Calculated properties

## Sn₂VWS₈ (C2/m, no. 12), uniaxially strained by +1.5% along [010]
DFT (PBEsol) results
volume: 21.9 Å³ per atom

## AuGa2 (P4/mmm)
PET-OMat-S (machine-learned potential) results
formation energy: -0.13 eV per atom

## ReMo₃S₈ (P-6m2, no. 187), (0001) biaxial strain, ε = +1%
PBE+D3(BJ) results
strain normal to the (0001) plane: -0.444 %

## B2 AgSc (Pm-3m, no. 221)
DFT (r2SCAN) results
elastic constant C44: 47.54 GPa
Poisson's ratio (Hill average): 0.319
longitudinal speed of sound in a polycrystal: 4.659 km/s
transverse speed of sound in a polycrystal: 2.404 km/s
elastic Debye temperature: 295.2 K

## In₂Sc₃N₅ (I4/mmm, no. 139)
DFT (PBE) results
lowest optical phonon at the zone centre (negative if imaginary): 103.2 cm⁻¹

## AlGaN₂ (P3m1, no. 156)
GW (G0W0 from PBEsol) results
calculated band gap: 3.73 eV

## SnZrSr₂O₆ (I4/m, no. 87), +1.5% biaxial strain parallel to (100), zero out-of-plane strain
DFT (PBEsol) results
mean in-plane stress, positive in tension: 5.383 GPa

## Ga₅InAs₅Sb (P3m1, no. 156)
GFN1-xTB (tight binding) results
lowest optical phonon at the zone centre (negative if imaginary): 23.46 cm⁻¹

## BaSrHfPbO6 (Pmm2)
HSE03 results
calculated band gap: 2.58 eV

## Ga₂TeSe (P-6m2, no. 187), pressure: 3 GPa
PET-OMat-S+D3(BJ) (machine-learned potential) results
remark: without LO-TO splitting
highest zone-center phonon frequency: 305 cm⁻¹

## LiSbBr₄, atomically thin sheet
PET-MAD-S 1.6 (machine-learned potential) results
mean in-plane Young's modulus of the sheet: 19.22 N/m

## ZnAu₃ (Pm-3m, no. 221)
DFT (PBEsol) results
lattice constant a: 4.021 Å
density: 16.76 g/cm³
mean distance to the nearest neighbour: 2.844 Å

## Ruddlesden-Popper ZrBa₂O₄ (I4/mmm, no. 139), uniaxially strained by +3% along [110]
DFT (PBE) results
energy relative to the unstrained cell: 6.805 meV/atom
uniaxial stress, positive in tension: 4.255 GPa

## YScSi2O7 (C2)
DFT (r2SCAN) results
calculated smallest direct gap: 5.398 eV

## GeSi₆C₇ (I-4m2, no. 119), at the lattice parameters of SnSi₆C₇
DFT (PBE) results
calculated band gap: 1.38 eV

## Zr₃HfO₈ (P-4m2, no. 115), uniaxially strained by -1% along [110]
PET-MAD-S 1.6+D3(BJ) (machine-learned potential) results
energy relative to the unstrained cell: 1.500 meV/atom
uniaxial stress, positive in tension: -4.359 GPa

## WSSe, atomically thin sheet, biaxially strained in plane by +2%
SCAN results
energy relative to the unstrained cell: 12.37 meV/atom
mean in-plane stress, positive in tension: 3.234 N/m

## CdPbSe₂ (P3m1, no. 156)
DFT (PBEsol) results
volume: 32.8 Å³ per atom

## Ti3HfO8 (Pm)
DFT (r2SCAN) results
mean distance from the Hf site to its 5 nearest neighbours: 2.003 Å

## LaScO₃ (C2/c, no. 15)
hybrid DFT (HSE06) results
calculated band gap: 5.74 eV
measured: LaScO3 (Pnma): band gap 6.0 eV (onset of optical conductivity)

## SnGeO₄ (Pmn2₁, no. 31), (001) biaxial strain, ε = -1.6%
rigid-ion Morse (force field) results
volume: 10.5 Å³ per atom

## SnGe3S2Se2 (Pm), +1.6% biaxial strain in the (001) plane
rVV10 results
volume: 25.1 Å³ per atom

## NbZrSr₂O₆ (P4/mmm, no. 123), pressure: 2 GPa
DFT (PBE) results
lattice constant a: 4.099 Å
lattice constant c: 8.216 Å
density: 5.478 g/cm³
mean distance to the nearest neighbour: 2.207 Å
shortest distance from Sr to its first shell of neighbours: 2.891 Å
longest distance from Sr to its first shell of neighbours: 2.912 Å

## TiSi2C3 (I-4m2), -2% biaxial strain in the (001) plane
GW (G0W0 from PBE) results
calculated smallest direct gap: 1.312 eV

## MgSeO (R3, no. 146)
PBE+D3(BJ) results
mean electron effective mass: 0.82 electron masses

## VScH₂ (Pmmm, no. 47)
DFT (PBE) results
formation energy: -0.21 eV per atom

## WSnTiSe₆ (Cm, no. 8)
PBE+D3(BJ) results
mean distance from the W site to its 6 nearest neighbours: 2.552 Å

## ZnMg₂O₃ (P-3m1, no. 164), [1-100] axis strained by +1.6%, remaining dimensions unchanged
HSE06@PBE results
calculated band gap: 4.86 eV

## HGaO₂ (Pa-3, no. 205)
DFT (r2SCAN) results
remark: doubtful: it includes the strain energy of another functional's geometry
energy relative to the Pmn21 structure: 105.3 meV/atom

## CuAu-ordered AlInAs2 (P-4m2), +0.8% uniaxial strain along [110]
GLLB-SC results
mean electron effective mass: 0.09 electron masses

## SnHfS₂Se₂ (P3m1, no. 156), uniaxially strained by -2.25% along [11-20]
mBJ results
calculated band gap: 1.23 eV

## WMoTe4, sheet, +2.4% biaxial strain in its plane
DFT (PBEsol) results
hole mass (harmonic mean over directions): 0.488 m_e
energy relative to the unstrained cell: 12.87 meV/atom
mean in-plane stress, positive in tension: 2.448 N/m